wurtzite AlP (10-10), 6.7 Å film
functional: PBE0@PBE
theoretical band gap: 3.23 eV
experiment: bulk AlP (zincblende, F-43m): band gap = 2.42 eV (300 K, indirect)

HfRuB (P-62m)
functional: DFT-r2SCAN
theoretical band gap: 0.00 eV

bulk Janus 3R-MoSSe, freestanding sheet, 2 layers
functional: DFT (LDA)
theoretical band gap: 0.86 eV
experiment: MoSSe (P3m1): optical gap = 1.68 eV (film, 1 layer, photoluminescence)

Sr2N (11-20) (R-3m), 3.9 Å film
functional: DFT-PBE
theoretical band gap: 0.00 eV

AsP, (11-20)-cut slab, about 9 Å thick, with Si for the outermost As
functional: DFT-r2SCAN
theoretical band gap: 0.00 eV

zinc-blende CuBr
functional: GFN1-xTB (tight binding)
theoretical band gap: 2.18 eV
experiment: band gap = 3.08 eV

rock-salt SnSe (Fm-3m)
functional: DFT-HSE06
remark: doubtful: the gap is so narrow that the bands may be crossed or inverted
theoretical band gap: 0.09 eV
experiment: SnSe (B29, Pnma): band gap = 0.88 eV

WMoS3Se (Pm), freestanding sheet, 3 layers
functional: HSEsol
theoretical band gap: 1.11 eV

InGaN2 (R-3m)
functional: DFT-r2SCAN
theoretical band gap: 0.86 eV
experiment: In0.5Ga0.5N (alloy, wurtzite, P63mc): band gap = 1.75 eV (film, 295 K, optical absorption)

Fe2SbAsS2 (P21)
functional: GW (G0W0@PBE)
theoretical band gap: 1.03 eV

MgZnO2 (11-20) (R3m), 8.2 Å film
functional: DFT (LDA)
theoretical band gap: 1.74 eV
experiment: Mg0.5Zn0.5O (alloy): band gap = 4.5 eV (film, metastable solid solution)

Ag2Al5 (11-20) (R-3m), 4.3 Å film
functional: DFT-PBEsol
theoretical band gap: 0.00 eV

MgSn2PbO4 (I4mm)
functional: DFT (LDA)
theoretical band gap: 1.62 eV

C11b WSi2 (1 1 0), 6.8 Å film
functional: AM05
theoretical band gap: 0.00 eV
experiment: WSi2 (hexagonal, P6222): band gap = 0.4 eV (film, from temperature dependence of resistivity, resistivity versus temperature)

alpha-CdSO4
functional: HSE06@PBE
theoretical band gap: 5.22 eV

Ge3N4 (I-43d)
functional: WC
theoretical band gap: 1.52 eV